PET-OMAD-S (machine-learned potential) predicts that Sc₂La₂GeSi in I4mm has a volume of 25 Å³/atom.
rev-vdW-DF2 gives WReS2Se2 in P-6m2 a volume of 19 Å³/atom.
WC gives thenardite (disodium sulfate) in Fddd ((001) plane strained biaxially by +3%) a volume of 13 Å³/atom. Experimentally, unstrained Na2SO4 (Fddd) has a volume of 12.67 Å³/atom (diffraction).
PET-OMat-S (machine-learned potential) predicts that AlLaSi in I4₁md has a volume of 23 Å³/atom.
PET-OMat-S (machine-learned potential) predicts that SnMgPr₂O₆ in P4/mmm (at p = 10 GPa) has a volume of 12 Å³/atom.
PET-OMat-S (machine-learned potential) predicts that ZnCd₂MgSe₄ in I4̄ has a volume of 27 Å³/atom.
AM05 predicts that Hf5C5O2 in C2/m has a volume of 12 Å³/atom.
PET-OMat-S (machine-learned potential) gives Al₂GaInO₆ in Cm ((010) plane strained biaxially by +1.5%) a volume of 11 Å³/atom.